Calculated properties

Crystal  Space group  Case  Theory  Remark  Result  measured
SbOBr  #129  neutral vacancy on the Sb sublattice (V_Sb), 24 atoms per supercell  r2SCANh  doubtful: the moment doesn't fit the electron count, so bands are partly filled on this k-mesh  calculated widest gap near the Fermi level 2.036 eV; calculated gap between filled and empty levels 0.000 eV; net spin moment of the cell 1.5 μB; largest spin moment on one atom 0.097 μB  -
TaTiC2  #166  (11-20) surface, thickness t = 7.7 Å  DFT-PBEsol  -  work function 4.01 eV  -
AlGaInN3  #156  (11-20) surface, thickness t = 6.5 Å  vdW-DF2  -  ionization potential 5.68 eV  -
HgGeBr3Cl3  -  sheet  HSE06@PBE  -  calculated band gap 3.00 eV  -
ordered Na0.25Li0.75F  #221  -  DFT-PBEsol  -  volume 9.4 Å³ per atom  -
BiSb3STe5  #160  Se on the Te site (Se_Te) (site 1 of 5), 1 in every 20 substituted  PBE+D3(BJ)  -  substitution energy -0.17 eV  -
4H-ZnS  -  (11-20) surface, thickness t = 5.8 Å  DFT-PBE  -  electron affinity 3.57 eV  ZnS (cubic, F-43m): electron affinity = 3.9 eV (298 K)
HfSi2  -  film, in (001) orientation,, approx. thickness 9 Å, Ta instead of the outermost Hf  PBE+SOC  -  density of states within about 0.2 eV of the Fermi level 0.343 states/eV per atom  -
Ga5As4Sb  R3m  (11-20) surface, 4.1 Å film  WC  -  electron affinity 3.59 eV  -
ordered Zr0.5Hf0.5N  #123  (110) surface, thickness t = 9.1 Å  DFT (r2SCAN)  -  surface energy 1.66 J/m²  -
B2 RhSc  #221  (110) surface, thickness t = 13.5 Å  SCAN  -  work function 4.09 eV  -
zinc-blende AlP  -  In on the Al site (In_Al), 1 in every 16 substituted  DFT-PBEsol  -  lattice constant a 5.492 Å; mean distance from the doped site to its 4 nearest neighbours 2.516 Å; change in volume per atom 1.308 %  -
B2 TiRu  Pm-3m  -  DFT-PBEsol  -  volume 14.1 Å³ per atom  volume = 14.47 Å³/atom (diffraction)
alpha-MoSi2  -  (001) surface, thickness t = 7.9 Å  DFT-PBE  -  mean distance to the nearest neighbour 2.537 Å; distance between the film's outermost nuclei 6.309 Å; shortest distance between two atoms 2.522 Å  -
Mn2Mg3O5  #12  neutral Mn antisite on the Mg site (Mn_Mg) (site 2 of 2), 30-atom supercell, referenced to the pure elements  DFT-PBEsol  not the ground state; doubtful  defect formation energy 3.31 eV  -
GeO2  -  film, in (0001) orientation,, approx. thickness 10 Å, S instead of the outermost O  DFT (LDA)  -  electron affinity 4.24 eV  -
LiRuGa4  P4/mmm  neutral Li vacancy, 24-atom cell, from the pure elements  MACE-MPA-0 (machine-learned potential)  -  defect formation energy 0.91 eV  -
SnPbCa2O6  #12  -  SevenNet-0+D3(BJ) (machine-learned potential)  -  energy of formation -2.10 eV per atom  -
ordered Si1.5Ge0.5C  #119  (100) surface, thickness t = 6.6 Å  DFT-PBE  -  surface energy 1.18 J/m²  -
ordered Ga2.5Al0.5N2P  #156  -  PET-MAD-S 1.6 (machine-learned potential)  -  bulk modulus 138 GPa  -
bcc Fe  #229  -  EAM (force field)  -  volume 11.8 Å³ per atom  volume = 11.76 Å³/atom (298 K, diffraction)
B12P6As3Bi2Sb  #6  -  GFN1-xTB (tight binding)  -  mean electron mass 0.54 electron masses  -
Ta3Ga  Pm-3n  -  DFT-PBE  -  lattice constant a 5.193 Å; density 14.53 g/cm³; mean distance to the nearest neighbour 2.673 Å; mean distance from Ga to its 12 nearest neighbours 2.903 Å  -
L10 PtNi  -  (110) surface, thickness t = 3.8 Å  DFT-PBE  -  surface energy 2.03 J/m²  -